Simulation summary

NaYN [P4/nmm] by DFT (PBEsol) → calculated band-gap energy 0.00 eV
K3TaO4 [P-62m] by hybrid DFT (HSE06) → calculated band-gap energy 4.52 eV
LuOI [P4/nmm] by rev-vdW-DF2 → calculated band-gap energy 3.17 eV
Pb<sub>2</sub>WO<sub>5</sub> [C2/m] by G0W0 with spin-orbit coupling → calculated band-gap energy 4.60 eV; vs experiment: optical gap 3.9 eV (at an unstated temperature, by ultraviolet and visible reflectance, on a powder)